Computed values

Within LDA, GaAl$_{2}$PN$_{2}$ in No. 156 is found to have a V/N of 13.5 Å3/atom.
ordered Mg$_{0.75}$Hg$_{0.25}$S in No. 215 (at p = 4 GPa) was studied in PBEsol+D3(BJ), where its V/N equals 21.7 Å3/atom.
Within HSE06, NiAs-type BaO (+2.4% uniaxial deformation along [1$\bar{1}$00]) is found to have a V/N of 20.6 Å3/atom.
Within PET-OMAD-S+D3(BJ) (machine-learned potential), TlScS$_{2}$ in No. 194 is found to have a V/N of 21.2 Å3/atom.
Experimentally, SiC (R3m) has a volume of 10.33 Å³/atom (diffraction). Within r2SCAN+D3(BJ), SiC in No. 65 is found to have a V/N of 14.3 Å3/atom.
Within r2SCAN, Sn$_{7}$C in No. 8 is found to have a V/N of 29.7 Å3/atom.
Within r2SCAN, Mo$_{2}$SiP in No. 99 is found to have a V/N of 13.8 Å3/atom.
When Pd (Fm-3m) is measured, the volume is 14.75 Å³/atom (diffraction). Within N12, hcp Pd in P63/mmc is found to have a V/N of 14.9 Å3/atom.
When LaOF (P4/nmm) is measured, the volume is 16.32 Å³/atom (diffraction). Within PBEsol, LaOF in No. 129 is found to have a V/N of 13.9 Å3/atom.
Within r2SCAN+rVV10, SnGeSe3 in P21/c is found to have a V/N of 27.5 Å3/atom.
Hf$_{2}$InN in No. 160 was studied in r2SCAN, where its V/N equals 16.8 Å3/atom.
Within HISS, ordered Zr$_{0.5}$Ti$_{2.5}$Sn in No. 139 is found to have a V/N of 18.6 Å3/atom.
As measured, KAgSe (P4/nmm) has a volume of 25.84 Å³/atom (diffraction). Within r2SCAN, KAgSe in No. 63 is found to have a V/N of 29.3 Å3/atom.
Measurements on NbPt2 (Immm) find a volume of 15.60 Å³/atom (diffraction). NbPt$_{2}$ in No. 139 was studied in r2SCAN+SOC, where its V/N equals 16.2 Å3/atom.
SiSSe in C2/m (at 2 GPa) was studied in HSE06+D3, where its V/N equals 24.2 Å3/atom.
CdIn$_{2}$SnAs$_{4}$ in No. 121 was studied in r2SCAN, where its V/N equals 28.4 Å3/atom.
Within PBEsol, MgZn$_{2}$Te$_{3}$ in No. 115 is found to have a V/N of 29.6 Å3/atom.
Within LDA, ordered Sn$_{0.5}$Si$_{2.5}$As$_{4}$ in No. 6 is found to have a V/N of 23.0 Å3/atom.
Within MACE-MPA-0 (machine-learned potential), CaRuNiSi2 in I-4m2 is found to have a V/N of 16.3 Å3/atom.
When unstrained CdO (Fm-3m) is measured, the volume is 12.94 Å³/atom (diffraction). CdO in No. 160 (+1% uniaxial deformation along [0001]) was studied in PET-OMat-S+D3(BJ) (machine-learned potential), where its V/N equals 16.7 Å3/atom.
Within r2SCAN, BeZn$_{2}$Te$_{3}$ in No. 156 (at p = 1.5 GPa) is found to have a V/N of 25.9 Å3/atom.
Measurements on GaSe (P63/mmc) at ambient pressure find a volume of 24.13 Å³/atom (diffraction). Within r2SCAN+D3(BJ), gamma′-GaSe (at p = 3 GPa) is found to have a V/N of 22.8 Å3/atom.
Within PBEsol, Ag$_{4}$S$_{3}$O$_{3}$ in No. 1 is found to have a V/N of 16.2 Å3/atom.
Within HSE12s, ScInAlGaN4 in Cm is found to have a V/N of 10.4 Å3/atom.